{"formula": "GeSb₂Se₂Te₂(101̄1) surface", "sg": "#166", "case": "7.1 Å film", "xc": "PBEsol", "surface energy γ [J/m^2]": 0.3}
{"formula": "Ru-Ni compound RuNi", "sg": "#166", "case": "(101̄0)-oriented surface, 3.8 Å film", "xc": "MACE-MPA-0 (machine-learned potential)", "surface energy γ [J/m^2]": 2.3}
{"formula": "Th-Cu compound ThCu₂", "sg": "#191", "case": "Co substituting for Cu, 8.33% Co", "xc": "r2SCAN", "D(E) averaged from about 0.4 eV below to about 0.4 eV above EF [states/eV per atom]": 0.693}
{"formula": "tantalum niobium phosphide (Ta₃NbP₄)", "sg": "#5", "xc": "PET-MAD-S 1.6 (machine-learned potential)", "transverse acoustic velocity vT in polycrystalline form [km s⁻¹]": 3.148, "Debye temperature ΘD from the average sound velocity [K]": 415.1}
{"formula": "wurtzite GaAs", "sg": "#186", "xc": "PET-MAD-S 1.6 (machine-learned potential)", "volume per atom [Å³ per atom]": 23, "lab value": "GaAs (F-43m): volume = 22.59 Å³/atom (diffraction)"}
{"formula": "portlandite CaH₂O₂", "xc": "optB86b-vdW", "calculated bandgap [eV]": 4.3}
{"formula": "ilmenite LiNbO₃(101̄1) surface", "case": "17.3 Å film", "xc": "HSE06@PBE", "ionization potential (IP) [eV]": 8.6}
{"formula": "manganese iron cobalt silicide (MnFeCo₆Si₈)", "sg": "#146", "xc": "revPBE", "remark": "doubtful: it includes the strain energy of another functional's geometry", "formation energy referenced to the R3 phases of FeCo₃Si₄ and MnCo₃Si₄ [meV per atom]": 1.823}